Calculated properties

In (I4/mmm), +2.4% uniaxial strain along [100] / PBEsol (remark: doubtful: the k-mesh, or the interpolation on it, may be too coarse) / average distance from each atom to its closest neighbor: 3.272 Å / strain averaged over the two transverse directions: -1.084 %
Ga2Y (P6/mmm) / PBEsol / crystallographic density D_x: 6.258 g/cm^3 / average distance from each atom to its closest neighbor: 2.649 Å / lattice parameter a: 4.164 Å / lattice parameter c: 4.035 Å / mean distance between the gallium site and the 3 closest atoms: 2.404 Å [experiment: a = 4.217, c = 4.111 Å (AlB2 type)]
B2Zr (P6/mmm), keeping the TaB2 lattice / PBEsol / phonon-limited in-plane resistivity ρ_ab at room temperature: 3.105 μΩ·cm / phonon-limited resistivity along the c axis at room temperature: 4.042 μΩ·cm / e-ph coupling constant: 0.103 / mean free path l_e of conduction electrons at room temperature: 69.92 nm [experiment: unstrained B2Zr (AlB2 type, P6/mmm): resistivity = 9.2 μΩ cm (293 K); unstrained B2Zr (P6/mmm): resistivity = 9.2 μΩ cm (298 K)]
A15 SiV3, under 9 GPa / PBEsol / volume: 12.1 Å^3/atom [experiment: SiV3 (Pm-3n) at ambient pressure: volume = 13.03 Å³/atom (diffraction)]
CsK2Sb (Fm-3m), at 1.5 GPa / PBEsol (remark: without LO-TO splitting) / highest Γ-point phonon frequency: 122 cm-1
HfMoN2 (P-6m2) / WC / ΔE_f: -1.23 eV/atom
SbV3 (Pm-3n), keeping the Nb3Sb lattice / LDA / computed E_g: 0.00 eV [experiment: unstrained SbV3 (A15, Pm-3n): band gap = 0 eV (a metal, no gap)]
AuGeSc (P63mc), +0.5% (0001) biaxial strain / PBE / strain energy E_s: 0.675 meV/atom / average in-plane normal stress (+ tensile, − compressive): 1.198 GPa